Calculated properties

Task: estimate the HSE06 result for ZrCu2Cs2Te4 (C222) (biaxial ε∥ = -2.25%, (001) plane).
Answer: calculated smallest direct gap 2.413 eV, energy relative to the unstrained cell 6.602 meV/atom and mean in-plane stress, positive in tension -1.131 GPa

Task: estimate the PBEsol result for K2ZnCl4 (potassium tetrachlorozincate) (C2/m).
Answer: elastic Debye temperature 212.8 K

Task: estimate the HSE06 result for MgIn2SiSn2 (Ibam) (remark: doubtful: it includes the strain energy of another functional's geometry).
Answer: formation energy 0.15 eV per atom

Q: What does PBEsol+DMFT give for Ti4Mg2CN (P-3m1)?
A: The largest lasting moment of a d shell in the paramagnet is 0.155 μB, the largest instantaneous moment of a d shell is 1.592 μB and the mass enhancement of the quasiparticles is 1.169.

Task: estimate the r²SCAN+D3(BJ) result for TiS3 (P21/m) (+1.5% shear strain between [010] and [001]).
Answer: calculated smallest direct gap 0.541 eV
In experiments on unstrained TiS3 (P21/m), the band gap is 1.3 eV.

Task: estimate the PBEsol result for Hg2CdS2Se (R3m) (-2.25% biaxial strain parallel to (0001), zero out-of-plane strain).
Answer: energy relative to the unstrained cell 11.80 meV/atom and mean in-plane stress, positive in tension -3.191 GPa

Task: estimate the PBEsol result for VNa2S2F (C2/m) (external pressure of 16 GPa).
Answer: lattice constant a 5.432 Å, lattice constant b 3.135 Å, lattice constant c 8.974 Å, density 3.913 g/cm³, mean distance to the nearest neighbour 2.240 Å and shortest distance from F to its first shell of neighbours 2.178 Å

Task: estimate the r²SCAN+D3(BJ) result for Mo2TiWS8 (Imm2) (+2.4% uniaxial deformation along [001]).
Answer: volume 18.4 Å³ per atom

Q: What does SCAN give for TaSiC2 (R3m)?
A: The calculated band gap is 0.00 eV.

Q: What does PBEsol give for beta′-MoO3 (P21/c) (at 3 GPa)?
A: The volume is 12.4 Å³ per atom.
Experiment gives MoO3 (P21/c) at ambient pressure a volume of 13.18 Å³/atom (diffraction).

Task: estimate the HSE06 result for In2B3P4Sb (Cm).
Answer: calculated smallest direct gap 1.110 eV

Q: What does PBEsol give for Sn6Ge5Si5 (P3m1) (biaxial ε∥ = +2%, (0001) plane)?
A: The volume is 26.9 Å³ per atom.

Task: estimate the vdW-DF2 result for Mo2SbTe3 (P-3m1).
Answer: density of states within about 0.4 eV of the Fermi level 0.786 states/eV per atom

Q: What does PET-MAD-S 1.6 (machine-learned potential) give for Cd2Sn3SeTe4 (R3m)?
A: The elastic constant C44 is 21.51 GPa, the Poisson's ratio (Hill average) is 0.314, the longitudinal speed of sound in a polycrystal is 3.266 km/s, the transverse speed of sound in a polycrystal is 1.699 km/s and the elastic Debye temperature is 182.9 K.

Task: estimate the GW (G₀W₀@r²SCAN) result for GaBPAs (R3m) (biaxial ε∥ = +2.4%, (0001) plane).
Answer: calculated band gap 1.63 eV

Q: What does optB86b-vdW give for AlTlHg2Cl4 (Cm)?
A: The calculated smallest direct gap is 1.854 eV.

Task: estimate the r²SCAN result for Ba3GeAlSn2 (Imm2).
Answer: elastic Debye temperature 209.0 K

Task: estimate the HSE06 result for PtI2Br (C2/c) (+2% biaxial strain in the (001) plane).
Answer: volume 37.2 Å³ per atom

Q: What does PBEsol give for Zn3CrSe4 (P-43m) (AFM stacking of FM (001) layers)?
A: The volume is 22.4 Å³ per atom.

Task: estimate the HSE06+D3(BJ) result for C16H11ClO (P1).
Answer: calculated band gap 3.05 eV

Q: What does BLYP give for Ir5Co (Amm2) (spins parallel) (remark: doubtful)?
A: The volume is 14.8 Å³ per atom.

Q: What does PBEsol+DMFT give for AlNiCoNb (P42/mmc)?
A: The calculated band gap is 0.00 eV.

Q: What does HSE06 give for SnCd2Pb2S5 (I4mm) (biaxial ε∥ = -0.5%, (110) plane)?
A: The calculated smallest direct gap is 0.972 eV, the energy relative to the unstrained cell is 0.580 meV/atom and the mean in-plane stress, positive in tension is -0.579 GPa.

Task: estimate the PET-OMat-S (machine-learned potential) result for Co3FeV2 (C2).
Answer: bulk modulus 175 GPa